{"formula": "Y2ScTi3Pt3", "sg": "#38", "xc": "PBEsol", "formation energy [eV per atom]": -0.81}
{"formula": "AuAgF5", "sg": "#15", "case": "Zn_Ag, site fraction 1/4", "xc": "LDA", "total magnetic moment per cell [Bohr magnetons]": 0.999, "maximum local spin moment [Bohr magnetons]": 0.328}
{"formula": "MgCoCuO3", "sg": "#31", "xc": "r2SCAN", "remark": "doubtful", "spin polarisation near the Fermi level [%]": -50.22}
{"formula": "ordered In0.25Ga0.5Al0.25P", "sg": "#156", "xc": "BLYP+D3(BJ)", "remark": "doubtful: it includes the strain energy of another functional's geometry", "formation energy [eV per atom]": -0.44}
{"formula": "Ba2Au2SnAs", "sg": "P-6m2", "xc": "TM", "remark": "doubtful: it includes the strain energy of another functional's geometry", "formation energy [eV per atom]": -0.77}
{"formula": "Zr4RhGe", "sg": "#97", "case": "Hf_Zr, site fraction 1/16", "xc": "r2SCAN+SOC", "remark": "doubtful: it includes the strain energy of another functional's geometry", "substitution energy [eV]": 0.09}
{"formula": "tetragonal KN3", "xc": "PET-OMat-S (machine-learned potential)", "single-crystal elastic constant C44 [GPa]": 9.11, "Hill-averaged Poisson ratio": 0.238, "longitudinal wave velocity of the polycrystalline aggregate [km/s]": 4.324, "polycrystalline shear wave velocity [km/s]": 2.537, "ΘD (elastic) [K]": 323.0, "experiment": "C44 8.8 GPa (ultrasonic)"}
{"formula": "Y3AlO6", "sg": "Cmc21", "case": "Co substituting for Al, 1 in 4", "xc": "HSE12", "calculated widest band gap in the vicinity of the Fermi level [eV]": 4.214, "calculated energy gap between occupied and unoccupied states [eV]": 4.214, "total magnetic moment per cell [Bohr magnetons]": 4, "maximum local spin moment [Bohr magnetons]": 3.019}
{"formula": "MgPt2Si2", "sg": "C2/m", "xc": "HISS", "calculated band gap [eV]": 0.00}
{"formula": "Ru4Ni3", "case": "(100) film, about 8 Å thick ({221} on the underlying cubic axes), with Ir for the outermost Ru", "xc": "PBEsol", "mean nearest-neighbour distance [angstrom]": 2.484, "thickness between the outermost atoms [angstrom]": 7.685, "nearest-neighbor distance between a substituted site and the rest of the film [angstrom]": 2.448}
{"formula": "Ti5Rh4Pt", "sg": "#123", "case": "(101) slab, d_slab = 8.6 Å", "xc": "HSE06", "calculated band gap [eV]": 0.00}
{"formula": "Sc3Au2Ga4", "sg": "#12", "case": "(001) slab, d_slab = 21.9 Å", "xc": "rev-vdW-DF2", "remark": "doubtful: it includes the strain energy of another functional's geometry", "surface energy σ [J m⁻²]": 1.21}
{"formula": "Rb2AuCl", "sg": "#166", "case": "(10-10) slab, d_slab = 8.1 Å", "xc": "r2SCAN", "surface energy σ [J m⁻²]": 0.28}
{"formula": "BaGa2SiSe6", "sg": "#1", "case": "neutral Si_Se (site 4 of 6), 30-atom supercell", "xc": "HSE06", "calculated widest band gap in the vicinity of the Fermi level [eV]": 1.509, "calculated energy gap between occupied and unoccupied states [eV]": 1.509, "experiment": "undoped BaGa2SiSe6 (alloy, R3): band gap 2.88 eV"}
{"formula": "Zr4NiSn", "sg": "#124", "xc": "LDA", "density of states within about 0.4 eV of the Fermi energy [states/eV per atom]": 1.228}
{"formula": "A15 Nb3Al", "sg": "#223", "case": "Fe_Nb, site fraction 1/24", "xc": "HSE06", "density of states within about 0.4 eV of the Fermi energy [states/eV per atom]": 0.852}